According to PBEsol, Mn5Li7O12 in P2/m, No. 10 has a lattice constant a of 4.860 Å, a lattice constant b of 8.432 Å and a lattice constant c of 5.007 Å. According to HSE06, the (10-11) surface of CoNi in R-3m (8.5 Å film) has a net magnetic moment of 1.42 μB/atom. At the PBEsol level, AlAg3La(1 0 0) surface in I4mm, No. 107 (thickness t = 6.4 Å) shows a surface energy of 1.08 J/m2. According to LDA, Rb2CaAgF6 in P4/mmm has a density of states within about 0.4 eV of the Fermi level of 0.221 states/eV per atom. According to PBEsol+D3(BJ), Ge-site N (NGe) in Ba4GeTeI2 in P2/m, No. 10 (sublattice concentration 1/4) (remark: doubtful: it includes the strain energy of another functional's geometry) has a substitution energy of 0.00 eV. At the PBEsol level, Ge substituting for Ga in PbGaBO4 in Pnma (1 in 4) shows a calculated widest gap near the Fermi level of 2.537 eV and a calculated gap between filled and empty levels of 0.000 eV. According to GAM, Al8PtCo5 in P2/m, No. 10 (remark: doubtful: it includes the strain energy of another functional's geometry) has an energy of mixing from Pt3Al4 and Co3Al4 in the R-3m structure of -6.516 meV/atom. At the r2SCAN level, Ga2ZrHf(1 0 0) surface in I-4m2, No. 119 (thickness t = 9.6 Å) shows a density of states within about 0.2 eV of the Fermi level of 0.750 states/eV per atom. At the PBEsol level, WVNb2(1 1 0) surface in Fm-3m, No. 225 (thickness t = 9.0 Å) shows a work function of 4.67 eV. At the HSE06 level, a neutral Br antisite on the Cl site (BrCl) in Cs4Cl3Br in Pm-3m, No. 221 (32-atom simulation cell, with respect to the elemental phases) (remark: doubtful: it includes the strain energy of another functional's geometry) shows a formation energy of 0.23 eV. According to PBEsol, cubic Al3Zr(1 1 1) surface (thickness t = 11.8 Å) has a density of states within about 0.2 eV of the Fermi level of 0.312 states/eV per atom. At the PBEsol level, SnPb4S5(11-20) surface in R-3m, No. 166 (thickness t = 4.2 Å) shows an electron affinity of 3.18 eV. At the PBEsol level, a neutral N monovacancy (VN) (site 2 of 8) in Al6GaScN8 in Pm, No. 6 (32-atom supercell) (remark: doubtful) shows a net spin moment of the cell of 0.125 μB and a largest spin moment on one atom of 0.015 μB. According to PBEsol, ZnRh2Ba(11-20) surface in R-3m, No. 166 (thickness t = 8.8 Å) has a density of states within about 0.2 eV of the Fermi level of 1.018 states/eV per atom. According to r2SCAN, Cu4Au5(0 0 1) surface in I4/mmm, No. 139 (thickness t = 5.5 Å) (remark: doubtful: the k-mesh, or the interpolation on it, may be too coarse) has a work function of 4.68 eV. According to EAM (force field), Au3Pd7 in C2/m, No. 12 has a volume of 15.4 Å³/atom. At the optB86b-vdW level, a neutral O monovacancy (VO) (site 1 of 10) in NbTa3O10 in P1, No. 1 (28-atom supercell) shows a calculated widest gap near the Fermi level of 1.963 eV and a calculated gap between filled and empty levels of 0.831 eV. According to PBEsol, Gd-site Lu (LuGd) in La3GdO in Cmmm, No. 65 (sublattice concentration 1/6) has a density of states within about 0.4 eV of the Fermi level of 1.176 states/eV per atom, a spin polarisation near the Fermi level of -3.61 %, a net spin moment of the cell of 7.302 μB and a largest spin moment on one atom of 7.402 μB. At the LDA level, Cu2Co5(11-20) surface in R-3m, No. 166 (thickness t = 6.2 Å) shows a net magnetic moment of 1.21 μB/atom. At the HSE06 level, a neutral Pd antisite on the Fe site (PdFe) in Pd7Fe in Fm-3m, No. 225 (32-site supercell, μ_Fe at the Fe-rich limit) (remark: doubtful: it includes the strain energy of another functional's geometry) shows a formation energy of 0.96 eV. According to r2SCAN0, Cu-site Al (AlCu) in CuCNS in P63mc, No. 186 (sublattice concentration 1/18) has a calculated widest gap near the Fermi level of 1.451 eV, a calculated gap between filled and empty levels of 0.000 eV, a net spin moment of the cell of 2 μB and a largest spin moment on one atom of 0.105 μB. Measurements on undoped CuCNS (P63mc) find a band gap of 3.6 eV. According to HSE06, N-site C (CN) (site 1 of 2) in Ti8N3O in C2/m, No. 12 (sublattice concentration 1/9) has a substitution energy of 1.99 eV. At the HSE06 level, LaYAuSi3 in Fmmm shows a density of states within about 0.4 eV of the Fermi level of 0.273 states/eV per atom. At the HSE06 level, Rh2Mg2Si(1 0 0) surface in P4/mbm, No. 127 (thickness t = 9.1 Å) shows a work function of 3.58 eV.